DFT results

Q: What does DFT-HSE06 give for rhombohedral LaNiAgGa (R3m, No. 160) (in the LaNiCuGa lattice)?
A: The density of states within about 0.2 eV of the Fermi energy is 0.578 states/eV per atom and the mean Fermi velocity ⟨vF⟩ is 4.522 10⁵ m/s.

Q: What does rVV10 give for Nb2S3O (Pm)?
A: The density of states within about 0.4 eV of the Fermi energy is 0.515 states/eV per atom, the shear modulus (VRH average) is 26.10 GPa, the Hill Young's modulus EH is 66.95 GPa, the ω_max(Γ) of the simulation cell is 505.4 cm-1 and the VRH Poisson's ratio is 0.282.

Task: estimate the r²SCAN+rVV10 result for monoclinic SrTiF5 (C2/c, No. 15).
Answer: net spin moment 0.14 Bohr magnetons per atom

Task: estimate the MS0 result for tetragonal Y2ZnIn (P4/mmm, No. 123).
Answer: atomic volume 24.4 Å3/atom

Q: What does PBEsol0 give for Sc2O2S (P-3m1)?
A: The atomic volume is 13.2 Å3/atom.
In experiments on Sc2O2S (P63/mmc), the volume is 13.43 Å³/atom (diffraction).

Task: estimate the rev-vdW-DF2 result for Zr6Zn4InSn (I4/mmm).
Answer: density of states within about 0.4 eV of the Fermi energy 0.756 states/eV per atom

Q: What does PET-OMat-S (machine-learned potential) give for LuMo5 (P4/mmm)?
A: The ΔEf is 0.11 eV atom⁻¹.

Task: estimate the HSE06+BSE result for monoclinic Mg2ZrTiO6 (C2/m, No. 12).
Answer: n_BSE(589 nm) 2.274

Task: estimate the DFT-PBEsol result for VRuAgZn (F-43m) (on the lattice of VRuRhZn).
Answer: density of states within about 0.2 eV of the Fermi energy 1.002 states/eV per atom, mean Fermi velocity ⟨vF⟩ 2.844 10⁵ m/s, spin polarization near EF 25.74 % and maximum local spin moment 0.768 μ_B

Task: estimate the MACE-MPA-0 (machine-learned potential) result for rhombohedral CaB2SiO6 (R-3, No. 148) ((11-20) in-plane biaxial strain of -1%).
Answer: strain energy 1.813 meV per atom and average in-plane stress (tensile positive) -3.046 GPa

Q: What does DFT (LDA) give for orthorhombic Be2SeS (Cmmm, No. 65)?
A: The electron effective mass is 0.60 m_e.

Q: What does DFT-PBEsol give for tetragonal YIn2Al (P4/mmm, No. 123)?
A: The resistivity ρ at 300 K is 12.3 uOhm cm.

Task: estimate the MS-PBEl result for trigonal ZrVInC (P-3m1, No. 164) (remark: doubtful: it includes the strain energy of another functional's geometry).
Answer: ΔEf -0.53 eV atom⁻¹

Q: What does DD-RSH-CAM give for orthorhombic Mg2Zn2STe3 (Pmm2, No. 25)?
A: The calculated energy band gap is 2.51 eV.

Q: What does DFT-r2SCAN give for tetragonal HfZrCN (I41md, No. 109)?
A: The density of states within about 0.2 eV of the Fermi energy is 0.219 states/eV per atom.

Task: estimate the r²SCAN+rVV10 result for trigonal thallium gallium ditelluride (TlGaTe2) (P3m1, No. 156).
Answer: atomic volume 33.4 Å3/atom
In experiments on TlGaTe2 (I4/mcm), the volume is 30.48 Å³/atom (diffraction).

Task: estimate the HISS result for cubic magnesium orthogermanate (Mg2GeO4) (Fd-3m, No. 227) (+3% strain along [001], no Poisson relaxation) (remark: without LO-TO splitting).
Answer: maximum zone-center phonon frequency (no LO-TO splitting) 792 cm-1
Experiment gives unstrained Mg2GeO4 (Fd-3m) a highest zone-centre phonon of 777 cm⁻¹ (powder, Raman).

Q: What does PET-MAD-S 1.6 (machine-learned potential) give for InGaBSb3 (Cm) (remark: without LO-TO splitting)?
A: The maximum zone-center phonon frequency (no LO-TO splitting) is 529 cm-1.

Q: What does DFT-HSE06 give for WFe3Si2 (P4/mmm) (-0.75% uniaxial strain along [100])?
A: The atomic volume is 10.8 Å3/atom.

Task: estimate the DFT-PBEsol result for tetragonal SrRhSn (P4/nmm, No. 129) (remark: without LO-TO splitting).
Answer: maximum zone-center phonon frequency (no LO-TO splitting) 195 cm-1

Task: estimate the mBEEF result for BaSrInRh3O8 (R3m).
Answer: ΔEf -1.72 eV atom⁻¹

Task: estimate the DFT-PBEsol result for orthorhombic titanium orthosilicate (TiSiO4) (Cmmm, No. 65).
Answer: ΔEf -2.90 eV atom⁻¹

Task: estimate the rev-vdW-DF2 result for trigonal GeSn2Se2Te (P3m1, No. 156).
Answer: mh* (harmonic average over directions) 0.224 m_e

Q: What does r²SCAN+rVV10 give for rhombohedral Na2MoBr6 (R-3, No. 148)?
A: The calculated energy band gap is 0.00 eV.